| compound | space group | case | theory | remark | result | observed |
|---|---|---|---|---|---|---|
| AsAu3Se4(211) surface | I-42m | - | r²SCAN+D4 | - | surface energy 0.14 J/m2 | - |
| Br2Mg2Se | R-3m | - | DFT-HSE06 | - | calculated least direct gap 4.25 eV | - |
| HfO5Ti3 | P3 | - | r²SCAN+U | the magnetic order is undecided | largest atomic moment 1.04 μB; magnetisation 0.21 T; size of the spin polarisation at Fermi level 56 % | - |
| Cu3Ga2In3P2S6 | Cm | - | r²SCAN+rVV10 | - | bulk modulus 79 GPa | - |
| AgMoPO4F2 | P-1 | - | r²SCAN+rVV10 | - | density 4.64 g/cm³; energy above competing phases 45 meV/atom; cohesive energy 4.99 eV/atom; states at Fermi level 0.07 per eV per atom | - |
| LaPtSb | F-43m | - | DFT-r2SCAN | - | density 9.47 g/cm³; energy above competing phases 43 meV/atom; cohesive energy 5.35 eV/atom | - |
| BiTeS4 | P4/nmm | - | r²SCAN+rVV10 | - | net magnetic moment 0.00 μB/atom | - |
| monoclinic O2W | - | - | r²SCAN+U | the magnetic order is undecided | largest atomic moment 0.70 μB; magnetisation 0.00 T | - |
| GaHf3In2 | I4mm | - | DFT-r2SCAN | - | formation energy -0.32 eV/atom | - |
| NiO5Si2 | C2/c | - | r²SCAN+U | the magnetic order is undecided | largest atomic moment 1.67 μB; magnetisation 0.00 T; lead of parallel spins over the best other order 0.0 meV per magnetic atom | - |
| GeScV | I4/mmm | - | DFT-r2SCAN | - | density 5.26 g/cm³; cohesive energy 4.90 eV/atom; states at Fermi level 0.455 per eV per atom | - |
| Ca3AsP | Pnma | - | DFT-HSE06 | - | calculated band gap 1.69 eV | - |
| GaHfMgO6Sc | R3 | non-spin-polarized | DFT-r2SCAN | - | volume 11.0 Å³/atom | - |
| F3Pt | P-1 | - | r²SCAN+rVV10 | - | density 7.70 g/cm³; cohesive energy 3.51 eV/atom | - |
| RhS3Ti | P-31m | - | r²SCAN+rVV10 | - | volume 17.1 Å³/atom | - |
| α-quartz O2Si(10-11) surface | P3121 | - | DFT-r2SCAN | - | ionization energy 8.31 eV | O2Si (amorphous): ionisation energy 9.4 eV |
| As4Ba2MoSn | P1 | - | DFT-r2SCAN | - | net magnetic moment 0.00 μB/atom | - |
| CK3NaO3SSe | P3 | - | DFT-r2SCAN | - | shear modulus 10 GPa; Young's modulus 27 GPa | - |
| Ga2InLaO6 | Ibca | - | DFT-r2SCAN | - | net magnetic moment 0.00 μB/atom | - |
| PuCmFe4 | P-3m1 | - | the RPA on the volume (on r²SCAN's orbitals) | - | volume by the RPA 16.20 Å³ per atom | - |
| Bi2Sr4Te | I-42d | - | optB86b-vdW | - | calculated least direct gap 0.99 eV | - |
| BaFe2GeSe6 | P-1 | - | DFT-r2SCAN | - | formation energy -0.79 eV/atom | - |
| Co3Cu2H3 | I4/mmm | double counting: fixed, bands: r2scan, kelvin: 600 | r²SCAN+DMFT at 600 K with a fixed double counting, paramagnetic | - | paramagnet's gap by DMFT 0.0 eV | - |
| O7TcY3 | C2221 | - | DFT-r2SCAN | - | volume 13.1 Å³/atom | - |
| Mn23Si6 | Fm-3m | double counting: fixed, bands: pbesol, kelvin: 600 | PBEsol+DMFT at 600 K with a fixed double counting | - | magnetic ions' share of the states at the poorer edge of the gap by DMFT, taken as 0 if there is no gap or a wide band sets it 0.00 %; mean lasting moment of the Mn atoms by DMFT 2.25 μB | - |
| Al2S6V3 | P-31c | - | DFT-HSE06 | - | calculated least direct gap 2.56 eV | - |
| H4K2Mn | Pnma | - | DFT-r2SCAN | - | gain of a spin spiral over the lowest collinear order 0.0 meV per magnetic atom; twist of the spin spiral 0 ° per nm; angle from collinear of the spiral's nearest spins that turn 0.00 °; share of a twist's cost that competing couplings take away 35 % | - |
| GaNbTe3 | P4/nmm | - | r²SCAN+rVV10 | - | density 6.23 g/cm³; energy above competing phases 254 meV/atom; cohesive energy 3.71 eV/atom; states at Fermi level 0.38 per eV per atom | - |
| GeO2 | I4/m | - | DFT-r2SCAN | - | formation energy -1.75 eV/atom | GeO2 (quartz type, P3121): formation enthalpy -131.7 kcal/mol |
| CdFe2OTe3 | Pmc21 | - | DFT-r2SCAN | - | largest atomic moment 3.08 μB; magnetisation 0.00 T; lead of parallel spins over the best other order -370 meV per magnetic atom | - |
| CeMnNi4 | F-43m | - | DFT-r2SCAN | - | largest atomic moment 4.12 μB; magnetisation 0.71 T; size of the spin polarisation at Fermi level 49 %; lead of parallel spins over the best other order 100 meV per magnetic atom | net moment 0.823 μB/atom (at 2 K, by magnetisation measurements) |
| ZnAl2Se4 | Imma | - | DFT-r2SCAN | - | density 4.81 g/cm³; energy above competing phases 139 meV/atom; cohesive energy 3.53 eV/atom | ZnAl2Se4 (I-4): density 4.37 g/cm³ (direct experimental density, not x-ray) |